DFT results

[DFT-LDA] Ni2CoPb (space group F-43m), on the lattice of Ni2CoSn: magnetic moment = 0.0 μ_B/atom
[HSE] MnIrCoAl intermetallic (space group P42/mmc): magnetic moment = 1.2 μ_B/atom
[rVV10] copper silver iridium bromide CuAgIrBr6 (space group R3), +2.4% biaxial strain in the (0001) plane (remark: doubtful: the smearing may have much effect on the result): magnetic moment = 0.1 μ_B/atom
[WC] YCo2As2 (space group I4/mmm): magnetic moment = 0.3 μ_B/atom
[DFT-LDA] europium strontium titanium oxide EuSrTi2O6 (space group I-42m), +1.5% biaxial strain in the (001) plane: magnetic moment = 0.7 μ_B/atom
[HSE] Cr2MoTe6 (space group C2/m) (remark: doubtful): magnetic moment = 0.4 μ_B/atom
[GGA-PBEsol] lithium manganese oxide Li14Mn2O9 (space group P-3), +3% biaxial strain in the (0001) plane, other dimensions held: magnetic moment = 0.4 μ_B/atom
[r²SCAN] FePSe (space group Immm): magnetic moment = 0.6 μ_B/atom
[HSE03] hcp gadolinium (space group P63/mmc): magnetic moment = 7.8 μ_B/atom; vs experiment: saturation moment per atom 7.63 μB (0 K)
[r²SCAN] MnPtPdCu intermetallic (space group F-43m) (remark: not the ground state): magnetic moment = 1.1 μ_B/atom
[HSEsol] Heusler NbCo2Al (space group Fm-3m): magnetic moment = 0.5 μ_B/atom; vs experiment: saturation moment per atom 0.3375 μB
[LDA (VWN)] CrGa2 (space group P6/mmm): magnetic moment = 0.9 μ_B/atom
[GGA-PBEsol] Cr3PtAu4 intermetallic (space group P2/m), +2.4% uniaxial strain along [100]: magnetic moment = 0.0 μ_B/atom
[GGA-PBEsol] Ti7In4 intermetallic (space group R-3m), +0.5% uniaxial strain along [0001] (remark: doubtful): magnetic moment = 0.1 μ_B/atom
[r²SCAN] Ti5Cu7 intermetallic (space group P-3m1): magnetic moment = 0.3 μ_B/atom
[HSE] Ba4NiSbO8 (space group Cmmm): magnetic moment = 0.1 μ_B/atom